DFT results

| Crystal | Symmetry | System | Functional | Remark | Result | measured |
|---|---|---|---|---|---|---|
| MnBr2Cl | Ama2 | - | rVV10 | - | D(E) averaged from about 0.2 eV below to about 0.2 eV above EF 0.692 states/eV per atom; spin polarization around the Fermi energy 93.97 %; largest single-site spin moment (m_max) 3.676 Bohr magnetons | - |
| tetragonal BiFeO3 | - | +1.5% [100] uniaxial strain | r²SCAN+rVV10 | - | V/N 13.0 Å^3/atom | unstrained BiFeO3 (R3c): volume 12.48 Å³/atom (diffraction) |
| BaPbO2 | P4/mmm | on the lattice of BaCaO2 | HISS | - | computed direct band gap 1.278 eV; Voigt–Reuss–Hill shear modulus 47.93 GPa; VRH-averaged elastic modulus E 127.6 GPa; elastic constant C11 183.4 GPa; elastic constant C12 121.4 GPa; elastic constant C13 73.15 GPa | - |
| tetragonal BaFe4O7Y | - | - | DFT-PBEsol | - | density 5.371 g/cm^3; average nearest-neighbor distance 2.014 Å; lattice parameter a 6.192 Å; cell length c 9.058 Å; average distance from the Y site to its 6 nearest neighbors 2.227 Å | - |
| trigonal LaO6SbSn | P-31m | - | TM | - | V/N 14.5 Å^3/atom | - |
| cubic AuF6Ti | Fm-3m | - | PET-MAD-S 1.6 (machine-learned potential) | - | lowest zone-center optical phonon frequency (negative if imaginary) -89.42 cm^-1 | - |
| tetragonal MoS4Sr | I41/amd | - | TASK | - | directional harmonic mean hole mass ⟨1/mh*⟩⁻¹ 2.212 m_e | - |
| ScBiO4 | Cmmm | +0.5% biaxial strain in the (010) plane | evGW0@r²SCAN | - | energy at which optical absorption first reaches 10 per micrometre 3.325 eV; R at 589 nm 15.25 %; index of refraction at 589 nm 2.281; extinction coefficient κ (λ = 589 nm) 0.001; index of refraction at 193 nm 2.186; extinction coefficient κ (λ = 193 nm) 0.558 | - |
| fluorite-type PtSn2 | Fm-3m | ε_biax = -1.5% in the (111) plane | HISS+SOC | - | V/N 21.8 Å^3/atom | unstrained PtSn2 (Fm-3m): volume 22.19 Å³/atom (diffraction) |
| tetragonal Ag2Cu2Rh3 | I4mm | - | DFT-PBEsol | - | D(E) averaged from about 0.4 eV below to about 0.4 eV above EF 0.983 states/eV per atom; spin polarization around the Fermi energy -2.70 %; largest single-site spin moment (m_max) 0.174 Bohr magnetons; energy relative to the Cmcm ordering -19.61 meV/atom | - |
| ThCr2Si2-type BaPd2As2 | I4/mmm | at 3 GPa | DFT (r2SCAN) | - | D(E) averaged from about 0.2 eV below to about 0.2 eV above EF 0.415 states/eV per atom | - |
| tetragonal HgK2Se4Si | I-42m | in the unit cell of K2HgGeSe4 | HSE12 | - | computed band gap Eg 2.96 eV | - |
| FeBi2F8 | C2/m | +0.5% biaxial strain in the (001) plane | hybrid DFT (HSE06) | - | largest single-site spin moment (m_max) 3.598 Bohr magnetons; strain energy Es 0.259 meV/atom; average in-plane stress (σxx + σyy)/2 (tensile > 0) 0.506 GPa | - |
| monoclinic Au2Ba2HfS5 | C2/m | - | DFT (r2SCAN) | - | density 6.886 g/cm^3; average nearest-neighbor distance 2.626 Å; lattice parameter a 12.99 Å; lattice parameter b 4.006 Å; cell length c 10.48 Å; lattice angle β of the conventional cell 117.1 ° | - |
| orthorhombic MgSeTe2Zn2 | Immm | - | DFT (r2SCAN) | without LO-TO splitting | highest optical phonon frequency at Γ 204 cm^-1 | - |
| monoclinic NbS5Se3Sn3 | Cm | under 2 GPa pressure | DFT (LDA) | - | D(E) averaged from about 0.4 eV below to about 0.4 eV above EF 0.313 states/eV per atom | - |
| GaAl2B2As5 | R3m | - | DFT-PBEsol | - | formation enthalpy -0.03 eV atom⁻¹ | - |
| monoclinic O7Si2VZr | C2 | ferromagnetic | DFT (r2SCAN) | - | lattice parameter a 6.548 Å; lattice parameter b 8.507 Å; cell length c 4.730 Å; density 3.999 g/cm^3; average nearest-neighbor distance 1.711 Å; lattice angle β of the conventional cell 102.0 ° | - |
| tetragonal As3Ga2In3Sb2 | I-4m2 | -0.8% [100] uniaxial strain | PET-MAD-S 1.6 (machine-learned potential) | - | V/N 28.5 Å^3/atom | - |
| orthorhombic CoFe3Hf4 | Pmmm | - | PBEsol+SOC | - | net magnetic moment μ 0.13 μB/atom | - |
| Zr2PtNiSi4 | Pm | +1.5% biaxial strain in the (100) plane | PET-OMat-S (machine-learned potential) | - | strain energy Es 3.364 meV/atom; average in-plane stress (σxx + σyy)/2 (tensile > 0) 2.199 GPa | - |
| HoSCl | Pmmn | +0.75% uniaxial strain along [001] | rev-vdW-DF2 | doubtful | strain energy Es -0.026 meV/atom | - |
| C5H9I4Hg2NO2 | P1 | - | rVV10 | doubtful | directional harmonic mean hole mass ⟨1/mh*⟩⁻¹ 1.226 m_e | - |
| tetragonal Na3Se4Ta | I-42m | - | AM05 | - | computed direct band gap 2.529 eV | - |